DFT results

HSE gives As substituting for Ge (As_Ge) in Y4Ge2N (space group I4/mmm, #139) (1 out of 10) a DOS within ~0.4 eV of EF of 0.538 states/eV per atom. GGA-PBEsol predicts that Hf2CrB6(10-10) surface (space group P6/mmm, #191) (slab thickness = 4.6 Å) has an electron work function of 4.41 eV. r²SCAN predicts that Cs2SnHg2Te4(0 1 0) surface (space group C2/m, #12) (slab thickness = 9.4 Å) has a surface formation energy of 0.18 J/m2. r²SCAN gives Ti5Pt4Pd(1 1 0) surface (space group P4/mmm, #123) (slab thickness = 3.9 Å) an electron work function of 4.14 eV. HSE predicts that Ca12Sn2SiGeO4 (space group Pmm2) has a formation energy from the elements of -1.62 eV per atom. mBEEF predicts that Ti2Pd3Ag(1 0 1) surface (space group P4/mmm, #123) (slab thickness = 11.0 Å) (remark: doubtful: it includes the strain energy of another functional's geometry) has a surface formation energy of 1.65 J/m2. HSE predicts that SrGa2Al6 (space group P4/mmm, #123) has a DOS within ~0.4 eV of EF of 0.352 states/eV per atom. HSE gives Zr3N2(0 1 0) surface (space group Immm, #71) (slab thickness = 9.0 Å) a computed band-gap energy of 0.00 eV. HSE12s predicts that a neutral Ca monovacancy (V_Ca) (12-fold site) in Ca4Ir (space group Pm-3m, #221) (supercell of 40 atoms) has a DOS within ~0.4 eV of EF of 0.519 states/eV per atom. HSE gives a thin film exposing the (100) face of Ca2AgIn (parent-cubic {110} orientation, thickness of about 10 Å, with replacement of the outermost calcium by strontium) (remark: doubtful) a DOS within ~0.2 eV of EF of 0.567 states/eV per atom. HSE gives Ag substituting for Mg (Ag_Mg) (next to 6 Mg and 8 Y) in Mg3Y4Ga (space group P4/mmm, #123) (1 out of 12) a DOS within ~0.4 eV of EF of 0.666 states/eV per atom. r²SCAN predicts that Si substituting for P (Si_P) (next to 3 Al and 1 In) in InAl2P2Sb (space group P3m1, #156) (doped with 12.5% silicon) has a DOS within ~0.4 eV of EF of 0.086 states/eV per atom. vdW-DF3-opt2 predicts that Li substituting for Zn (Li_Zn) (site 1 of 2) in BeCd3Zn2Te6 (space group P1, #1) (1 out of 4) has a computed largest gap near EF of 1.028 eV and a computed energy separation between the highest filled and lowest empty states of 0.000 eV. optB88-vdW gives the (111) surface of SrTl3 (space group Pm-3m) (11.3 Å film) (remark: doubtful: it includes the strain energy of another functional's geometry) a surface formation energy of 0.54 J/m2. r²SCAN predicts that a neutral La-on-Au antisite (4-fold site) in La2RhAu3Zn4 (space group P-4m2) (30-atom cell) has a DOS within ~0.4 eV of EF of 0.582 states/eV per atom. r²SCAN gives Pb substituting for Bi (Pb_Bi) (site 2 of 3) in ordered Ba0.5Sr0.5MgBi2 (space group I4mm, #107) (1 out of 20) a computed energy separation between the highest filled and lowest empty states of 0.000 eV. r²SCAN predicts that a neutral Zn-on-Ru antisite in TiRuRhZn (space group P4mm) (32-atom cell) has a mean radial shift ⟨Δr⟩ of the defect's first neighbours (negative if inward) of 0.010 Å and a maximum host-atom displacement of 0.067 Å. GGA-PBEsol predicts that YMn2GeSi(1 0 0) surface (space group I4mm, #107) (slab thickness = 7.7 Å) has an electron work function of 4.25 eV. GGA-PBEsol gives a neutral Ir monovacancy (V_Ir) (next to 2 Fe, 6 Ir and 4 Rh) in FeIr2Rh (space group Pmm2, #25) (supercell of 32 atoms) (remark: not the ground state) a mean radial shift ⟨Δr⟩ of the defect's first neighbours (negative if inward) of -0.030 Å and a maximum host-atom displacement of 0.057 Å. optPBE-vdW predicts that a neutral interstitial C atom (C_i) in Mg4IrCu (space group P4/mmm, #123) (supercell of 24 atoms) has a DOS within ~0.4 eV of EF of 0.328 states/eV per atom. r²SCAN+D3(BJ) predicts that Cd substituting for Cu (Cd_Cu) in rhombohedral beta-CuCNS (doped with 25% cadmium) (remark: doubtful: the moment doesn't fit the electron count, so bands are partly filled on this k-mesh) has a computed largest gap near EF of 1.309 eV and a computed energy separation between the highest filled and lowest empty states of 0.000 eV. In the lab, undoped CuCNS (beta, hexagonal (rhombohedral), R3m) shows a band gap of 3.6 eV (powder, UV-visible absorption). r²SCAN gives Cs2La2SnPbF12 (space group P3) a density of 5.803 g cm⁻³, an average nearest-neighbour interatomic distance of 2.392 Å, an a-axis lattice constant of 6.860 Å, a lattice parameter c of 7.707 Å, an average distance from Pb to its 6 nearest neighbors of 2.508 Å and an average distance from Sn to its 6 nearest neighbors of 2.455 Å. PET-OMat-S (machine-learned potential) predicts that V3C2(0 1 0) surface (space group Cmcm, #63) (slab thickness = 4.6 Å) has a surface formation energy of 3.44 J/m2. GGA-PBEsol gives AgCuIn2Bi2 (space group F222) a V/N of 22.9 Å³ per atom. HSE06+D3(BJ) gives Pt2PdTe3Se3 (space group P31m) a computed band-gap energy of 0.00 eV. HSE gives CmPt2 (space group Fd-3m) a DOS within ~0.4 eV of EF of 0.374 states/eV per atom, a spin polarisation of the electronic states near the Fermi level of 8.41 % and a largest local spin magnetic moment μ_spin of 6.922 μ_B. BLYP+D3 predicts that Te substituting for Si (Te_Si) (site 2 of 3) in HP2-silicon disulfide (1 out of 12) (remark: doubtful: it includes the strain energy of another functional's geometry) has a ΔE_sub of 3.64 eV. GGA-PBEsol predicts that ordered Ta1.5Nb0.5Ru (space group Amm2, #38) has a bulk modulus K of 248 GPa. HSE predicts that TaV2Fe3(1 1 0) surface (space group P4/mmm, #123) (slab thickness = 9.9 Å) (remark: doubtful: it includes the strain energy of another functional's geometry) has a surface formation energy of 3.13 J/m2. vdW-DF-cx predicts that yttrium fluoroselenide(10-10) surface (space group P63/mmc, #194) (slab thickness = 3.5 Å) has an IP of 5.51 eV. HSE gives HfFe4Ni (space group F-43m) a formation energy from the elements of 0.01 eV per atom. vdW-DF-C09 gives Cu3Nb2O8 (space group P-1, #2) (remark: not the ground state) a largest local spin magnetic moment μ_spin of 0.003 μ_B. When it is measured, the ordered moment is 0.89 μB (for Cu, the larger of two copper sites' moments, at 1.6 K, by neutron diffraction, on a powder).